When TiNiSi (F-43m) is calculated with DFT-PBE, the elastic stiffness constant C44 is 103.0 GPa, the νH is 0.253, the vL (polycrystal) is 7.395 km s⁻¹, the shear sound speed (polycrystalline) is 4.255 km s⁻¹ and the Debye temperature ΘD from the average sound velocity is 577.5 K.
When Sr2RuNbO6 (strontium ruthenium niobium oxide) (P4/mmm, tetragonal) is calculated with MACE-MPA-0 (machine-learned potential), the elastic stiffness constant C44 is 55.48 GPa, the νH is 0.315, the vL (polycrystal) is 6.425 km s⁻¹, the shear sound speed (polycrystalline) is 3.339 km s⁻¹ and the Debye temperature ΘD from the average sound velocity is 469.2 K.
We ran MACE-MPA-0 (machine-learned potential) on Ni4Co4CN (P4/mmm) and found that its elastic stiffness constant C44 is 57.57 GPa.
When AuCoSn2 (P3m1) is calculated with PET-OMat-S (machine-learned potential), the elastic stiffness constant C44 is 43.31 GPa, the νH is 0.343, the vL (polycrystal) is 3.597 km s⁻¹, the shear sound speed (polycrystalline) is 1.760 km s⁻¹ and the Debye temperature ΘD from the average sound velocity is 216.5 K.
We ran AM05 on Hg2SSe (P-4m2, tetragonal) (on the lattice of Cd2SSe) and found that its elastic stiffness constant C44 is 20.48 GPa, its νH is 0.388, its vL (polycrystal) is 3.152 km s⁻¹, its shear sound speed (polycrystalline) is 1.347 km s⁻¹ and its Debye temperature ΘD from the average sound velocity is 151.5 K.
When SbBP2 (P3m1) is calculated with DFT-PBE, the elastic stiffness constant C44 is -6.77 GPa.
We ran DFT-PBEsol on InGaSb2 (indium gallium antimonide) (P3m1, trigonal) (remark: doubtful) and found that its elastic stiffness constant C44 is 19.36 GPa, its νH is 0.296, its theoretical Vickers hardness (Hv, empirical model) is 3.233 GPa, its vL (polycrystal) is 3.654 km s⁻¹, its shear sound speed (polycrystalline) is 1.967 km s⁻¹ and its Debye temperature ΘD from the average sound velocity is 205.7 K.
We ran SevenNet-0 (machine-learned potential) on MgPtO2 (magnesium platinum oxide) (R-3m, rhombohedral) and found that its elastic stiffness constant C44 is 44.98 GPa.
When GaAlSb2 (gallium aluminum antimonide) (P3m1, trigonal) is calculated with DFT-PBE, the elastic stiffness constant C44 is 22.38 GPa, the νH is 0.250, the theoretical Vickers hardness (Hv, empirical model) is 4.228 GPa, the vL (polycrystal) is 4.243 km s⁻¹, the shear sound speed (polycrystalline) is 2.450 km s⁻¹ and the Debye temperature ΘD from the average sound velocity is 259.8 K. In experiments on Al0.5Ga0.5Sb (alloy, F-43m), the Knoop hardness is 335 kgf/mm² (polycrystal).
We ran SevenNet-l3i5 (machine-learned potential) on BaSrNI (R3m, rhombohedral) and found that its elastic stiffness constant C44 is 15.33 GPa, its νH is 0.297, its vL (polycrystal) is 3.420 km s⁻¹, its shear sound speed (polycrystalline) is 1.836 km s⁻¹ and its Debye temperature ΘD from the average sound velocity is 195.8 K.
When Ga5Al5C6P2 (P3m1, trigonal) is calculated with MACE-MPA-0 (machine-learned potential), the elastic stiffness constant C44 is 46.47 GPa.
When IrNi2Cu2 (I4/mmm) is calculated with PET-OMat-S (machine-learned potential), the elastic stiffness constant C44 is 103.8 GPa, the νH is 0.338, the vL (polycrystal) is 4.881 km s⁻¹, the shear sound speed (polycrystalline) is 2.412 km s⁻¹ and the Debye temperature ΘD from the average sound velocity is 351.3 K.
When Ta3Ti2V2C7 (R-3m) is calculated with PET-MAD-S 1.6 (machine-learned potential), the elastic stiffness constant C44 is 201.1 GPa.
We ran DFT-PBE on NbAs (niobium arsenide) (I41md, tetragonal) and found that its elastic stiffness constant C44 is 86.35 GPa, its νH is 0.269, its vL (polycrystal) is 5.973 km s⁻¹, its shear sound speed (polycrystalline) is 3.359 km s⁻¹ and its Debye temperature ΘD from the average sound velocity is 426.8 K. In experiments on NbAs (I41md), the Debye temperature is 450 K (Weyl semimetal phase, single crystal, calorimetric, thermal relaxation calorimetry).
When CeLaFe2Ge2 (cerium lanthanum iron germanide) (P4mm, tetragonal) is calculated with PET-OMat-S (machine-learned potential), the elastic stiffness constant C44 is 6.64 GPa.
We ran MACE-MPA-0 (machine-learned potential) on HfZrGe2O8 (I-4, tetragonal) and found that its elastic stiffness constant C44 is 72.73 GPa, its νH is 0.312, its vL (polycrystal) is 6.869 km s⁻¹, its shear sound speed (polycrystalline) is 3.591 km s⁻¹ and its Debye temperature ΘD from the average sound velocity is 542.6 K.
We ran MACE-MPA-0 (machine-learned potential) on EuRu2GaAs (europium ruthenium gallium arsenide) (I4mm, tetragonal) and found that its elastic stiffness constant C44 is 44.10 GPa.
We ran PET-OMAD-S (machine-learned potential) on TaNb3N4 (tantalum niobium nitride) (P3m1, trigonal) and found that its elastic stiffness constant C44 is 32.68 GPa.
We ran PET-OMat-S (machine-learned potential) on CrFeB4 (P-6m2) and found that its elastic stiffness constant C44 is 247.9 GPa.
When LiAgIn2Se4 (I-4) is calculated with PET-OMat-S (machine-learned potential), the elastic stiffness constant C44 is 19.67 GPa.
When Fe2Co7Ni intermetallic (P3m1, trigonal) is calculated with SevenNet-l3i5 (machine-learned potential), the elastic stiffness constant C44 is 103.5 GPa, the νH is 0.342, the vL (polycrystal) is 7.426 km s⁻¹, the shear sound speed (polycrystalline) is 3.643 km s⁻¹ and the Debye temperature ΘD from the average sound velocity is 560.3 K.
We ran DFT-r2SCAN on NiSi2 (Fm-3m) and found that its elastic stiffness constant C44 is 89.01 GPa.
When CdZn2S3 (cadmium zinc sulfide) (P3m1, trigonal) is calculated with PET-OMAD-S (machine-learned potential), the elastic stiffness constant C44 is 22.89 GPa, the νH is 0.329, the vL (polycrystal) is 4.826 km s⁻¹, the shear sound speed (polycrystalline) is 2.438 km s⁻¹ and the Debye temperature ΘD from the average sound velocity is 295.1 K.
When HgZnSe2 (P3m1) is calculated with DFT-PBE, the elastic stiffness constant C44 is 16.11 GPa, the νH is 0.333, the vL (polycrystal) is 3.318 km s⁻¹, the shear sound speed (polycrystalline) is 1.659 km s⁻¹ and the Debye temperature ΘD from the average sound velocity is 184.6 K.